{"compound": "Al2 Hf2 O7", "space_group": "C2/m", "method": "r2SCAN", "hole mass (harmonic mean over directions) [m_e]": 1.636}
{"compound": "rock-salt silver(I) chloride", "space_group": "Fm-3m", "system": "+0.75% uniaxial strain along [110]", "method": "PBEsol", "theoretical smallest direct gap [eV]": 3.022, "experimental value": "unstrained AgCl (Fm-3m): smallest direct gap 5.15 eV"}
{"compound": "MgSiO3", "space_group": "R3c", "method": "r²SCAN+rVV10", "remark": "without LO-TO splitting", "highest zone-center phonon frequency [cm-1]": 864, "experimental value": "MgSiO3 (R-3): highest zone-centre phonon 802 cm⁻¹ (powder, 293 K, Raman spectroscopy)"}
{"compound": "Ga2 In1 N3", "space_group": "Cm", "system": "-1% biaxial strain in the (100) plane", "method": "SevenNet-0 (machine-learned potential)", "volume [Å³/atom]": 13}
{"compound": "Zn2ScAl3O8", "space_group": "R-3m", "method": "PBEsol", "mean electron effective mass [m_e]": 0.35}
{"compound": "Fe4 La3 O12 Sm1", "space_group": "Pm", "method": "PBE+U", "formation energy [eV/atom]": -2.9}
{"compound": "C1 Nb1 W1", "space_group": "P3m1", "method": "SevenNet-l3i5 (machine-learned potential)", "shear modulus (Hill average) [GPa]": 72.22, "Young's modulus (Hill average) [GPa]": 194.5, "elastic constant C11 [GPa]": 286.0, "elastic constant C12 [GPa]": 143.9, "elastic constant C13 [GPa]": 182.6, "elastic constant C33 [GPa]": 333.1}
{"compound": "ordered Ge0.125Si0.875C", "space_group": "P3m1", "method": "PET-OMat-S (machine-learned potential)", "elastic constant C44 [GPa]": 150.6, "Poisson's ratio (Hill average)": 0.163, "Vickers hardness (empirical estimate) [GPa]": 26.95, "longitudinal speed of sound in a polycrystal [km/s]": 11.18, "transverse speed of sound in a polycrystal [km/s]": 7.096, "elastic Debye temperature [K]": 1054}
{"compound": "In1 O6 V3", "space_group": "R3", "system": "spins alternating (10-10) planes", "method": "LDA+U", "remark": "doubtful: the run may have ended in a false, metastable or unconverged electronic or spin state", "largest spin moment on one atom [μB]": 1.882}
{"compound": "ordered ZnSe0.4Te0.6", "space_group": "I-4m2", "system": "+3% uniaxial strain along [001]", "method": "Stillinger-Weber (force field)", "volume [Å³/atom]": 26}
{"compound": "Co2 Fe5", "space_group": "C2/m", "method": "EAM (force field)", "remark": "without LO-TO splitting", "highest zone-center phonon frequency [cm-1]": 310}
{"compound": "BaAl2SnO6", "space_group": "R32", "method": "PBEsol", "theoretical band gap [eV]": 0.3}
{"compound": "As1 Mg1 O6 V1", "space_group": "Cm", "system": "+1.5% uniaxial strain along [001]", "method": "PBE0", "theoretical band gap [eV]": 4.6}
{"compound": "B2 F1 O4 V1", "space_group": "P32", "method": "PBE+U", "volume [Å³/atom]": 9}
{"compound": "AgAl", "space_group": "Fd-3m", "method": "LDA", "lowest optical phonon at the zone centre (negative if imaginary) [cm⁻¹]": 122.2}
{"compound": "Bi2IrFeO6", "space_group": "P4mm", "method": "PBE", "lattice constant a [Å]": 3.925, "lattice constant c [Å]": 8.759, "density [g/cm³]": 9.376, "mean distance to the nearest neighbour [Å]": 2.062}